compound & space group & case & theory & result & experimental value \\
\hline
trigonal WMoS$_3$Te & P3m1 & - & PBE+D3(BJ) & lowest q = 0 optical phonon frequency ν$_{opt}$ (minus sign if imaginary) 34.64 cm^-1 & - \\
tetragonal hafnium dioxide (HfO$_2$) & P4$_2$/nmc & +1.5% biaxial strain parallel to (001) & LDA & lowest q = 0 optical phonon frequency ν$_{opt}$ (minus sign if imaginary) 77.43 cm^-1; direction-averaged optical dielectric constant 5.181 & unstrained HfO2 (phase not stated): electronic permittivity = 4 (from refractive index squared) \\
germanium(II) selenide (GeSe) & - & 2D sheet, in-plane strain: +1%, biaxial & PBE & lowest q = 0 optical phonon frequency ν$_{opt}$ (minus sign if imaginary) 71.83 cm^-1 & - \\
trigonal MgZn$_3$O$_4$ & P3m1 & -1.2% biaxial strain parallel to (0001) & PBE & lowest q = 0 optical phonon frequency ν$_{opt}$ (minus sign if imaginary) 74.55 cm^-1 & - \\
CuAu-I ordered InGaAs$_2$ & P$\bar{4}$m2 & - & PBE & lowest q = 0 optical phonon frequency ν$_{opt}$ (minus sign if imaginary) 59.63 cm^-1 & - \\
tetragonal Ge$_2$SnTiO$_6$ & P4mm & - & MACE-MPA-0 (machine-learned potential) & lowest q = 0 optical phonon frequency ν$_{opt}$ (minus sign if imaginary) -122.5 cm^-1 & - \\
PbSi3C4 & P3m1 & - & PBE & lowest q = 0 optical phonon frequency ν$_{opt}$ (minus sign if imaginary) 85.78 cm^-1 & - \\
C15 SrPt$_2$ & - & - & r2SCAN & lowest q = 0 optical phonon frequency ν$_{opt}$ (minus sign if imaginary) 84.72 cm^-1 & - \\
TlCl & Cmcm & +1% biaxial strain in the (100) plane & PBEsol & lowest q = 0 optical phonon frequency ν$_{opt}$ (minus sign if imaginary) 22.19 cm^-1; direction-averaged optical dielectric constant 5.266; polarization-averaged long-wavelength refractive index 2.295 & unstrained TlCl (Pm-3m): electronic permittivity = 4.76 (293 K), refractive index = 2.136 (n_infinity, electronic long-wavelength limit) \\
monoclinic PtPdNi$_2$Ge$_4$ & Pm & - & SevenNet-l3i5 (machine-learned potential) & lowest q = 0 optical phonon frequency ν$_{opt}$ (minus sign if imaginary) 73.75 cm^-1 & - \\
rhombohedral WSSe & R3m & under 1 GPa & PBE+D3(BJ) & lowest q = 0 optical phonon frequency ν$_{opt}$ (minus sign if imaginary) 203.2 cm^-1 & - \\
Ge3As4 & I-43d & -1.6% biaxial strain in the (001) plane & r2SCAN & lowest q = 0 optical phonon frequency ν$_{opt}$ (minus sign if imaginary) 52.17 cm^-1 & - \\
rhombohedral GeSi$_9$ & R3m & - & PBE & lowest q = 0 optical phonon frequency ν$_{opt}$ (minus sign if imaginary) 69.56 cm^-1 & - \\
trigonal In$_2$AlSb$_2$As & P3m1 & -1.2% biaxial strain parallel to (0001) & r2SCAN & lowest q = 0 optical phonon frequency ν$_{opt}$ (minus sign if imaginary) 33.97 cm^-1 & - \\
chalcopyrite beryllium silicon nitride & - & under uniaxial strain of +0.8% in the [001] direction & PBEsol & lowest q = 0 optical phonon frequency ν$_{opt}$ (minus sign if imaginary) 431.4 cm^-1; direction-averaged optical dielectric constant 4.620; polarization-averaged long-wavelength refractive index 2.149; optical birefringence (extraordinary minus ordinary) 0.013 & - \\
alpha-caesium lead bromide & - & - & r2SCAN & lowest q = 0 optical phonon frequency ν$_{opt}$ (minus sign if imaginary) 12.67 cm^-1 & - \\